DFT results

orthorhombic Fe₆Ga₆Mn in Immm by r2SCAN -> volume 13.7 Å³ per atom
monoclinic ClNdS in P2₁/c by r²SCAN+rVV10 -> volume 26.9 Å³ per atom
orthorhombic FeO₃Sr₂ in Immm by r2SCAN -> volume 14.9 Å³ per atom
tetragonal Ca₅Cu₂N₄ in P4/ncc by r²SCAN+rVV10 -> volume 17.6 Å³ per atom
trigonal GaLu₂Pd₃ in P-3m1 by r2SCAN -> volume 18.1 Å³ per atom
cubic Cs₂HgTe in Fm-3m by r²SCAN+rVV10 -> volume 43.4 Å³ per atom
orthorhombic OTi₂Zn in Cmcm by r2SCAN -> volume 12.5 Å³ per atom
rhombohedral La₂MgMnO₆ in R-3 by r²SCAN+U -> volume 11.7 Å³ per atom
orthorhombic Pd₃Se₈Ta₂ in Pbam by r²SCAN+rVV10 -> volume 22.4 Å³ per atom
ThSi2-type BaGe₂ in I4₁/amd by r2SCAN -> volume 28.2 Å³ per atom; vs measured: volume = 27.93 Å³/atom (diffraction)
orthorhombic Cd₆Pd in Cmcm by r2SCAN -> volume 20.5 Å³ per atom
La2NI in P63/mmc by r2SCAN -> volume 25.5 Å³ per atom